As measured, VB2 (P6/mmm) has a volume of 7.82 Å³/atom (diffraction).
Task: estimate the LDA result for AlB2-type VB2 [P6/mmm].
Answer: cell volume per atom 7.5 A^3/atom

Q: What does PBEsol give for Li2SiS3 [Cmc21] (at 6 GPa) (remark: without LO-TO splitting)?
A: The top zone-centre optical mode is 618 1/cm.

Task: estimate the optB88-vdW result for Sc2HfZrTi4Sb4 [Amm2].
Answer: cell volume per atom 20.9 A^3/atom

Q: What does PET-MAD-S 1.6 (machine-learned potential) give for RbAgInF6 [C2] (remark: without LO-TO splitting)?
A: The top zone-centre optical mode is 498 1/cm.

Task: estimate the r2SCAN result for BaNi3 [R-3m] (-2% uniaxial strain along [0001]).
Answer: average strain perpendicular to the loading direction 0.183 %

Q: What does HSE06 give for In4Ga2AsP3Sb2 [P1]?
A: The mh* (harmonic average over directions) is 0.117 m_0 and the mixing enthalpy with respect to Cm In2GaAs2Sb and Cm In2GaP2Sb is -1.803 meV/atom.

Q: What does MACE-MPA-0 (machine-learned potential) give for PbTi4O9 [C2]?
A: The ΔEf is -2.92 eV per atom.

Task: estimate the PBEsol result for SrCaNI [P-3m1] (-0.5% biaxial strain in the (0001) plane).
Answer: cell volume per atom 23.8 A^3/atom

Task: estimate the HSE06+D3(BJ) result for TiPt2S3Se3 [P3m1] (on the lattice of HfPt2S3Se3).
Answer: calculated direct gap Eg,dir 0.494 eV

Task: estimate the PBEsol result for Pd3ZnO6 [Cmmm].
Answer: ΔEf -0.72 eV per atom

Task: estimate the HSE06 result for CsPN2 [Fd-3m].
Answer: ΔEf -0.38 eV per atom

Task: estimate the PET-MAD-S 1.6 (machine-learned potential) result for ordered Ga0.2Al0.8P [Imm2].
Answer: bulk modulus B0 80 GPa

Task: estimate the LDA result for VZrPtS6 [P3m1] (on the lattice of HfZrPtS6).
Answer: net spin moment 0.12 μB per atom

Task: estimate the SOGGA11 result for ordered Al0.5In0.5N [P-4m2] (remark: doubtful).
Answer: average high-frequency dielectric constant 6.103 and orientationally averaged refractive index in the long-wavelength limit 2.470

Task: estimate the rVV10 result for VSnS2Se2 [P-3m1].
Answer: electronic DOS in a window of about ±0.2 eV centered on the Fermi energy 0.320 states/eV per atom, spin polarization P close to the Fermi level 80.60 %, arithmetic mean of the Voigt and Reuss shear moduli 20.21 GPa, isotropic Young's modulus in the Voigt–Reuss–Hill (VRH) scheme 51.68 GPa, C11 108.0 GPa and C12 37.94 GPa

Task: estimate the PBEsol result for In5As2P3 [R3m].
Answer: arithmetic mean of the Voigt and Reuss shear moduli 29.44 GPa, isotropic Young's modulus in the Voigt–Reuss–Hill (VRH) scheme 76.20 GPa, C11 107.2 GPa, C12 42.52 GPa, C13 35.24 GPa and C33 114.6 GPa

Task: estimate the r2SCAN result for Rb2CaThSe4 [P2/m].
Answer: average high-frequency dielectric constant 4.529 and orientationally averaged refractive index in the long-wavelength limit 2.128

Task: estimate the r2SCAN result for Pb2Zn2S3Te [R3m].
Answer: crystal density 5.718 g/cm^3, mean nearest-neighbour (NN) spacing 2.575 Å, unit-cell parameter a 3.986 Å, lattice parameter c 48.70 Å and average Pb-site bond length (4 nearest neighbors) 2.993 Å

Task: estimate the PET-OMat-S (machine-learned potential) result for YHgGa2Al [F222].
Answer: highest phonon frequency at q = 0 for the cell used in the calculation 266.1 1/cm

Task: estimate the SOGGA result for ordered W0.75Mo0.25 [R-3m].
Answer: cell volume per atom 15.5 A^3/atom

Task: estimate the HSE06 result for ordered AlP0.75As0.25 [Pmm2] (remark: without LO-TO splitting).
Answer: top zone-centre optical mode 444 1/cm

Experimentally, unstrained Si (Ia-3) has a thermal conductivity of 20 W/(m K) (polycrystal, 300 K, measured total).
Q: What does PET-OMat-S (machine-learned potential) give for silicon [Ia-3] (+1% biaxial strain in the (110) plane) (remark: metallic, and in good metals electrons carry most of the heat; the lattice part leaves out scattering by electrons, so may be too high)?
A: The lowest zone-center optical phonon frequency (negative if imaginary) is 165.8 1/cm, the lattice thermal conductivity (κxx + κyy + κzz)/3 at room temperature is 27.11 W/mK and the average κL at room temperature (isotopically pure) is 27.81 W/mK.

Q: What does HSE06 give for VCr3B2 [Fmm2] (+1.6% uniaxial strain along [001], other dimensions held) (remark: without LO-TO splitting)?
A: The top zone-centre optical mode is 704 1/cm.

Task: estimate the PET-MAD-S 1.6+D3(BJ) (machine-learned potential) result for K3Sc2AlSb3H3 [R3].
Answer: cell volume per atom 26.7 A^3/atom

Task: estimate the MACE-MPA-0+D3(BJ) (machine-learned potential) result for Cu2SOH2 [Pmn21] (remark: doubtful: it relaxed to a cell whose proportions differ from the given one's by over 8%).
Answer: ΔEf -0.36 eV per atom

Task: estimate the rev-vdW-DF2 result for LaPt4Al3 [R-3m] (+2.25% biaxial strain in the (11-20) plane).
Answer: calculated VBM–CBM gap 0.00 eV

Task: estimate the PET-OMat-S (machine-learned potential) result for Ba4Tl3InAs4 [Cm].
Answer: bulk modulus B0 29 GPa

Q: What does r2SCAN+rVV10 give for ordered Mg0.2Zn0.8Se [I-4m2]?
A: The calculated direct gap Eg,dir is 2.085 eV.

Q: What does r2SCAN+D4 give for CsLiSeO4 [F-43m] (remark: doubtful)?
A: The mh* (harmonic average over directions) is 2.756 m_0.

Task: estimate the r2SCAN result for LuCuSnS3 [P21/m].
Answer: static k value 23.0

Q: What does HSE06 give for BaY2ZnSe5 [I4/mcm]?
A: The calculated direct gap Eg,dir is 1.378 eV.

Task: estimate the MACE-MPA-0 (machine-learned potential) result for Sn2PbSi [I-42d] (+2% uniaxial strain along [110]).
Answer: lowest zone-center optical phonon frequency (negative if imaginary) 23.72 1/cm